## BiNbO6Pb2 (Pmm2), pressurized to 6 GPa
rev-vdW-DF2 results
calculated smallest direct gap: 0.997 eV

## α-AlO4P, strained +1.2% in shear between [1-100] and [11-20]
PBE results
calculated smallest direct gap: 5.709 eV

## ordered Hg0.25Zn0.75Te (P3m1)
PBE0@PBE results
calculated smallest direct gap: 1.839 eV

## O6PbSn5 (P4mm), (001)-plane biaxial strain: +3%, cell clamped out of plane
rev-vdW-DF2 results
calculated smallest direct gap: 1.420 eV

## ordered W0.5Mo0.5Te2 (P-6m2), [1-100] axis strained by +1.6%, remaining dimensions unchanged
vdW-DF-cx results
calculated smallest direct gap: 0.856 eV

## Al3O6Sc (R3), in the GaAl3O6 lattice
mBJ results
calculated smallest direct gap: 6.820 eV

## Pb2TiHfO6 (Pmm2)
r2SCAN0 results
calculated smallest direct gap: 4.644 eV

## AuNa5O2S (P4/mmm), -2.4% isotropic strain within the (001) plane
PBE0@PBE results
calculated smallest direct gap: 4.330 eV

## MgO6Sn5 (P4mm), (001)-plane biaxial strain: +2.25%, cell clamped out of plane
LDA results
calculated smallest direct gap: 1.387 eV

## O5Se2Sn2Y2 (I4/mmm), pressurized to 4 GPa
LAK results
calculated smallest direct gap: 1.059 eV

## BaHf2O6Sr (Imm2)
PBE+U results
calculated smallest direct gap: 3.973 eV

## sinoite (N2OSi2)
LDA results
calculated smallest direct gap: 5.796 eV

## SbSBr (Pnma)
HSE06@PBE results
calculated smallest direct gap: 2.543 eV
measured: band gap = 2.22 eV

## AlInO3 (R3c), uniaxial strain ∥ [11-20]: -4.5%
GW (G₀W₀@PBE) results
calculated smallest direct gap: 4.452 eV

## AlGa2P3 (I-4m2), +1% isotropic strain within the (001) plane
HSE06@PBE results
calculated smallest direct gap: 2.341 eV

## BiF3 (Pm-3m)
PBE results
calculated smallest direct gap: 3.135 eV